Simulation summary

In2Ge2O5 (P-3m1) by r²SCAN => mean electron mass 0.21 m_e
zinc-blende ZnS (F-43m) by PBE+D3(BJ) => volume 19.5 Å³/atom; vs experimental value: volume = 20.51 Å³/atom (diffraction)
GaSn3 (Fm-3m) by r²SCAN (remark: doubtful) => mean Fermi velocity 10.09 10⁵ m/s
antifluorite dirhodium phosphide by GGA-PBEsol => energy of formation -0.81 eV/atom
CaHg2Sb2 (I4/mmm) by GGA-PBE => density of states within about 0.2 eV of the Fermi level 0.481 states/eV per atom
In2GaP3 (Imm2), -1.6% uniaxial strain parallel to [010] by GGA-PBE => hole mass (harmonic mean over directions) 0.167 m_e
La2FeAlO6 (R-3), +1.2% uniaxial strain parallel to [1-100] by GGA-PBEsol (remark: doubtful: the cells may be in different spin or electronic states, so their differences needn't come from the stated change) => net moment 0.50 μB/atom
SiGeN2O (P21) by LDA => calculated band gap 3.77 eV